Compound & Space group & Case & Theory & Remark & Result & measured \\
\hline
Bi2O2Se & I4/mmm & - & DFT (PBE) & - & wavenumber of the lowest-lying optical phonon at the Brillouin zone centre (negative if imaginary) 22.76 cm^-1 & - \\
aluminum sulfide & Cc & - & r2SCAN meta-GGA & - & wavenumber of the lowest-lying optical phonon at the Brillouin zone centre (negative if imaginary) 87.64 cm^-1 & - \\
Al$_{2}$NP & P$\bar{6}$m2 & - & PET-MAD-S 1.6+D3(BJ) (machine-learned potential) & - & wavenumber of the lowest-lying optical phonon at the Brillouin zone centre (negative if imaginary) -318.6 cm^-1 & - \\
NbRu2Al & P4/mmm & +2.25% shear strain between [110] and [001] & PET-OMAD-S (machine-learned potential) & - & wavenumber of the lowest-lying optical phonon at the Brillouin zone centre (negative if imaginary) 161.7 cm^-1 & - \\
zirconium disulfide & P$\bar{3}$m1 & in the TiS$_{2}$ lattice & PBE+D3(BJ) & - & wavenumber of the lowest-lying optical phonon at the Brillouin zone centre (negative if imaginary) 170.6 cm^-1 & - \\
PZT 50/50 & P4/mmm & - & DFT (PBE) & - & wavenumber of the lowest-lying optical phonon at the Brillouin zone centre (negative if imaginary) -231.9 cm^-1; average ε$_{∞}$ 7.492 & PbZr0.5Ti0.5O3 (perovskite, P4mm): electronic permittivity = 5.64 (film, spectroscopic ellipsometry) \\
magnesium germanium nitride & P3m1 & under +2.25% shear between [1$\bar{1}$00] and [0001] & DFT (PBEsol) & - & wavenumber of the lowest-lying optical phonon at the Brillouin zone centre (negative if imaginary) 152.7 cm^-1 & - \\
LiBSe$_{2}$ & P3m1 & - & DFT (PBE) & - & wavenumber of the lowest-lying optical phonon at the Brillouin zone centre (negative if imaginary) 39.33 cm^-1 & - \\
SbS$_{2}$F & P4$_{2}$/mmc & - & SevenNet-0 (machine-learned potential) & - & wavenumber of the lowest-lying optical phonon at the Brillouin zone centre (negative if imaginary) -303.6 cm^-1 & - \\
rubidium hydroxide & Cmcm & (001) biaxial strain, ε = +1% & PET-OMat-S+D3(BJ) (machine-learned potential) & - & wavenumber of the lowest-lying optical phonon at the Brillouin zone centre (negative if imaginary) -224.7 cm^-1 & - \\
barium disulfide & Cmcm & - & DFT (PBEsol) & - & wavenumber of the lowest-lying optical phonon at the Brillouin zone centre (negative if imaginary) -45.86 cm^-1; average ε$_{∞}$ 4.627 & - \\
Ba$_{2}$TiSnO$_{6}$ & Fm$\bar{3}$m & - & DFT (PBE) & - & wavenumber of the lowest-lying optical phonon at the Brillouin zone centre (negative if imaginary) 118.6 cm^-1; average ε$_{∞}$ 5.355; zero-frequency electronic refractive index (directional average) 2.314; birefringence n$_{∥}$ − n$_{⊥}$ relative to the optic axis 0.000 & - \\
WS2 & - & sheet, +1% uniaxial strain in its plane, at right angles to a shortest lattice vector & GFN1-xTB (tight binding) & - & wavenumber of the lowest-lying optical phonon at the Brillouin zone centre (negative if imaginary) 305.3 cm^-1 & - \\
YZnSn & Ima2 & - & SevenNet-0 (machine-learned potential) & doubtful: it relaxed to a cell whose proportions differ from the given one's by over 8% & wavenumber of the lowest-lying optical phonon at the Brillouin zone centre (negative if imaginary) 35.33 cm^-1 & - \\
PbSb2O6 & P-31m & +1.6% biaxial strain in the (10-10) plane & DFT (PBEsol) & - & wavenumber of the lowest-lying optical phonon at the Brillouin zone centre (negative if imaginary) 61.85 cm^-1; average ε$_{∞}$ 4.530; zero-frequency electronic refractive index (directional average) 2.128 & unstrained PbSb2O6 (P-31m): refractive index = 1.92 (at 589 nm, along c, immersion in Cargille liquids) \\
Bi2RuFeO6 & C2/m & - & PET-OMat-S (machine-learned potential) & - & wavenumber of the lowest-lying optical phonon at the Brillouin zone centre (negative if imaginary) -242.1 cm^-1 & - \\
SnCdSSe & R3m & in the SnGeSSe lattice & DFT-LDA & - & wavenumber of the lowest-lying optical phonon at the Brillouin zone centre (negative if imaginary) 79.47 cm^-1 & - \\
tantalum pentoxide & Cmmm & - & revPBE & - & wavenumber of the lowest-lying optical phonon at the Brillouin zone centre (negative if imaginary) -89.10 cm^-1; average ε$_{∞}$ 5.343; zero-frequency electronic refractive index (directional average) 2.312 & Ta2O5 (phase not stated): electronic permittivity = 4.84 (refractive index squared), refractive index = 2.24 (single crystal, at 514.5 nm) \\
aluminum nitride & Fm$\bar{3}$m & (111) biaxial strain, ε = +0.8% & PET-MAD-S 1.6 (machine-learned potential) & - & wavenumber of the lowest-lying optical phonon at the Brillouin zone centre (negative if imaginary) 424.3 cm^-1 & - \\
NaNi$_{2}$ & Fd$\bar{3}$m & - & DFT (PBEsol) & - & wavenumber of the lowest-lying optical phonon at the Brillouin zone centre (negative if imaginary) 150.9 cm^-1 & - \\
SiGe$_{3}$ & P$\bar{6}$m2 & under uniaxial strain of +1% in the [1$\bar{1}$00] direction & Tersoff (force field) & - & wavenumber of the lowest-lying optical phonon at the Brillouin zone centre (negative if imaginary) 75.54 cm^-1 & - \\
Ga$_{2}$PN & P$\bar{4}$m2 & under 4 GPa & DFT (PBE) & - & wavenumber of the lowest-lying optical phonon at the Brillouin zone centre (negative if imaginary) 125.6 cm^-1 & - \\
InAlPSb & P3m1 & +2.25% biaxial strain in the (11-20) plane & PET-OMAD-S (machine-learned potential) & - & wavenumber of the lowest-lying optical phonon at the Brillouin zone centre (negative if imaginary) 49.46 cm^-1 & - \\
CSi$_{3}$ & P$\bar{4}$m2 & - & Tersoff (force field) & - & wavenumber of the lowest-lying optical phonon at the Brillouin zone centre (negative if imaginary) 332.4 cm^-1 & - \\
CsCaHfNbO$_{6}$ & F$\bar{4}$3m & - & MACE-MPA-0 (machine-learned potential) & - & wavenumber of the lowest-lying optical phonon at the Brillouin zone centre (negative if imaginary) -154.6 cm^-1 & - \\
Bi2SSeTe & - & freestanding sheet, +0.75% biaxial strain in its plane & PET-OMat-S (machine-learned potential) & - & wavenumber of the lowest-lying optical phonon at the Brillouin zone centre (negative if imaginary) 38.81 cm^-1 & - \\
GeSi$_{3}$ & Pmn2$_{1}$ & - & r2SCAN meta-GGA & - & wavenumber of the lowest-lying optical phonon at the Brillouin zone centre (negative if imaginary) 102.9 cm^-1 & - \\
La$_{3}$HgN & Pm$\bar{3}$m & under 1 GPa & DFT (PBE) & - & wavenumber of the lowest-lying optical phonon at the Brillouin zone centre (negative if imaginary) 54.64 cm^-1 & - \\
CdZnSe$_{2}$ & R3m & (0001) biaxial strain, ε = +1.5% & PW91 & - & wavenumber of the lowest-lying optical phonon at the Brillouin zone centre (negative if imaginary) 38.03 cm^-1 & - \\
neodymium manganite & Pm$\bar{3}$m & - & MACE-MPA-0 (machine-learned potential) & not the ground state & wavenumber of the lowest-lying optical phonon at the Brillouin zone centre (negative if imaginary) -110.9 cm^-1 & - \\
CrNbS$_{4}$ & P$\bar{6}$m2 & under 2 GPa & rVV10 & doubtful & wavenumber of the lowest-lying optical phonon at the Brillouin zone centre (negative if imaginary) 31.20 cm^-1 & - \\
Zn$_{2}$SSe & P$\bar{4}$m2 & (001) biaxial strain, ε = +0.5% & Stillinger-Weber (force field) & - & wavenumber of the lowest-lying optical phonon at the Brillouin zone centre (negative if imaginary) 138.6 cm^-1 & - \\